Computed values

At the DFT (r2SCAN) level, Mn3CdSe4 (P3m1) (biaxially strained by +0.8% in the (0001) plane) shows a net magnetic moment μ of 1.9 Bohr magnetons per atom. According to PBE+U, Sn3NiSr5O12 (P31m) has a net magnetic moment μ of 0.1 Bohr magnetons per atom. According to LAK, Co3NiCu3Hg (P-6m2) (on the lattice of Co3NiCu3Zn) has a net magnetic moment μ of 0.7 Bohr magnetons per atom. At the DFT (r2SCAN) level, IrTiO3 (R3c) (5 GPa) shows a net magnetic moment μ of 0.2 Bohr magnetons per atom. According to LDA+U, a nanosheet of Bi2MnTe4 has a net magnetic moment μ of 0.7 Bohr magnetons per atom. At the vdW-DF2 level, CuCo5 (P-62m) shows a net magnetic moment μ of 1.3 Bohr magnetons per atom. According to DFT (r2SCAN), VMoO5 (P4/n) (+1.2% biaxial strain in the (001) plane) has a net magnetic moment μ of 0.1 Bohr magnetons per atom. According to rSCAN, a sheet of VNbS4 has a net magnetic moment μ of 0.3 Bohr magnetons per atom. According to DFT (PBE), Co2RhAl3 (P4/mmm) has a net magnetic moment μ of 0.1 Bohr magnetons per atom. At the r2SCAN+rVV10 level, dichromium tritelluride (Cr2Te3) (R-3) (uniaxial strain ∥ [0001]: +3.6%) shows a net magnetic moment μ of 0.0 Bohr magnetons per atom. When unstrained CrTe1.5 (alloy, P-31c) is measured, the saturation moment per atom is 0.72 μB (5 K, magnetisation isotherm). At the rev-vdW-DF2 level, MoV3Se6Te2 (Pm) (at the lattice parameters of W3MoSe6Te2) shows a net magnetic moment μ of 0.1 Bohr magnetons per atom. According to DFT (PBE), MnFeO2 (C2/m) has a net magnetic moment μ of 0.0 Bohr magnetons per atom. According to rVV10+U, BiFePbBaO6 (F-43m) has a net magnetic moment μ of 0.3 Bohr magnetons per atom. At the DFT (PBE) level, GaAgCo (P3m1) (AFM stacking of FM (10-11) layers) shows a net magnetic moment μ of 0.0 Bohr magnetons per atom. At the PBE+D3(BJ) level, MoVS3Se (P3m1) shows a net magnetic moment μ of 0.1 Bohr magnetons per atom. At the DFT (PBEsol) level, LaCeSb2Te2 (P4mm) (uniaxial strain ∥ [100]: -1%) shows a net magnetic moment μ of 0.1 Bohr magnetons per atom. According to r2SCAN+rVV10, Al2EuSi2 (P-3m1) (at the lattice parameters of CaAl2Si2) has a net magnetic moment μ of 1.4 Bohr magnetons per atom. When unstrained Al2EuSi2 (P-3m1) is measured, the saturation moment per atom is 1.4 μB (single crystal, in a saturating field, 2 K, SQUID magnetisation). At the DFT (PBE) level, L21 Pd2MnGe shows a net magnetic moment μ of 1.0 Bohr magnetons per atom. When it is measured, the saturation moment per atom is 0.8 μB (L2_1, additional phase present). According to TPSS, RuHfSn2O6 (C2/m) has a net magnetic moment μ of 0.2 Bohr magnetons per atom. According to revPBE, FeNi3 (C2/m) (biaxially strained by +0.5% in the (001) plane) has a net magnetic moment μ of 1.2 Bohr magnetons per atom. Experimentally, unstrained FeNi3 (Cu3Au type, Pm-3m) has a saturation moment per atom of 1.2 μB (ordered, approximate). At the DFT (PBE) level, Ni16V6P7 (Fm-3m) shows a net magnetic moment μ of 0.3 Bohr magnetons per atom. According to WC, NiCoFeV (Pmmm) (remark: doubtful) has a net magnetic moment μ of 0.5 Bohr magnetons per atom. According to DFT (r2SCAN), Pb4FeMn (I422) has a net magnetic moment μ of 1.0 Bohr magnetons per atom. According to DFT (PBEsol), NiAs-type chromium(II) telluride (strained +0.75% in shear between [11-20] and [0001]) has a net magnetic moment μ of 1.9 Bohr magnetons per atom. Experiment gives unstrained CrTe (hexagonal pyrrhotite structure, P63/mmc) a saturation moment per atom of 1.2 μB (0 K). At the DFT (PBE) level, Co (I4/mmm) shows a net magnetic moment μ of 1.7 Bohr magnetons per atom. Experimentally, Co (hcp, P63/mmc) has a saturation moment per atom of 1.7 μB. According to DFT (PBE), CuRuLa2Sb4 (P-4m2) (biaxially strained by +1% in the (100) plane) has a net magnetic moment μ of 0.0 Bohr magnetons per atom. At the DFT (PBEsol) level, CoFeB (Cm) (uniaxial strain ∥ [010]: -1.6%) shows a net magnetic moment μ of 0.9 Bohr magnetons per atom. According to optB88-vdW, HfVO4 (Pc) (at 7.5 GPa) has a net magnetic moment μ of 0.2 Bohr magnetons per atom. According to DFT (r2SCAN), MnHgS2 (P3m1) (at the lattice parameters of HgZnS2) has a net magnetic moment μ of 1.2 Bohr magnetons per atom. At the DFT-LDA level, Ru2CaSrO6 (I-42m) (12 GPa) shows a net magnetic moment μ of 0.2 Bohr magnetons per atom. At the DFT (r2SCAN) level, Na4CuPdF8 (P-1) (+2.4% biaxial strain in the (001) plane, other dimensions held) shows a net magnetic moment μ of 0.1 Bohr magnetons per atom. According to DFT (r2SCAN), PbCuF6 (P-1) (strained +2.25% in shear between [001] and [100]) has a net magnetic moment μ of 0.1 Bohr magnetons per atom.